Simulation summary

| Compound | Space group | System | experimental value | Theory | VBM depth below vacuum [eV] |
|---|---|---|---|---|---|
| SiO2 | - | (10-10) film, thickness ≈ 7 Å | - | r²SCAN+D3(BJ) | 7.63 |
| WS2 | P6_3/mmc | sheet, 2L | WS2 (R3m): ionisation energy = 5.74 eV (film, 1 layer) | DFT (PBE) | 5.12 |
| Cd2HgSSe2 | Imm2 | (100) face, t_film = 6.4 Å | - | HSE06@PBE | 6.11 |
| ordered Ge0.5Si0.5O2 | Cmmm | (010) face, t_film = 15.3 Å | - | DFT (PBE) | 7.85 |
| Cd2ZnSTe2 | Imm2 | (010) face, t_film = 4.3 Å | - | DFT-LDA | 5.14 |
| ordered AlP0.5As0.5 | P3m1 | (11-20) face, t_film = 11.9 Å | - | HSE06 hybrid DFT | 5.94 |
| cubic SrF2 | Fm-3m | (111) surface, 10.0 Å film | SrF2 (Fm-3m): ionisation energy = 10.96 eV (printed as work function, counted from valence band top) | PBE+D4 | 7.72 |
| PtPdS4 | P2/m | sheet, 1L nanosheet | - | rev-vdW-DF2 | 6.53 |